{"formula": "monocalcium aluminate", "sg": "Fd3̄m, no. 227", "xc": "DFT-r2SCAN", "formation energy [eV atom⁻¹]": -3.2, "experiment": "CaAl2O4 (P21/c): formation enthalpy -2321.3 kJ/mol, or -3.4369 eV/atom (298 K)"}
{"formula": "Hf₂ZrSe₂Te₄", "sg": "P3m1, no. 156", "case": "uniaxial strain ∥ [112̄0]: -1.6%", "xc": "HSE06+D3(BJ)", "DOS within ~0.2 eV of EF [states/eV per atom]": 0.147, "strain energy per atom [meV atom⁻¹]": 1.808, "uniaxial stress σ (positive in tension) [GPa]": -1.228}
{"formula": "KLa₂NbO₆", "sg": "C2/m, no. 12", "case": "+2% (001) biaxial strain", "xc": "DFT-HSE06", "distance from potassium to the furthest atom in its first coordination sphere [Å]": 3.125, "(001) out-of-plane strain [%]": -1.448}
{"formula": "cadmium germanium nitride", "sg": "R3̄m, no. 166", "xc": "AM05", "remark": "without LO-TO splitting", "top zone-centre optical mode [cm-1]": 869}
{"formula": "B₄NAs₂Bi", "sg": "I4̄, no. 82", "xc": "DFT-PBEsol", "formation energy [eV atom⁻¹]": 0.3}
{"formula": "Ac2SeSBr2", "sg": "P-4m2", "xc": "PBEsol+SOC", "V/N [Å³/atom]": 32}
{"formula": "iron(II) sulfide", "sg": "P6₃/mmc, no. 194", "xc": "DFT (LDA)", "V/N [Å³/atom]": 12, "experiment": "FeS (P-62c): volume 15.08 Å³/atom (294 K, diffraction)"}
{"formula": "Na₂FeO₂", "sg": "P3̄m1, no. 164", "xc": "DFT (LDA)", "remark": "not the ground state", "net spin moment [Bohr magnetons per atom]": 0.9}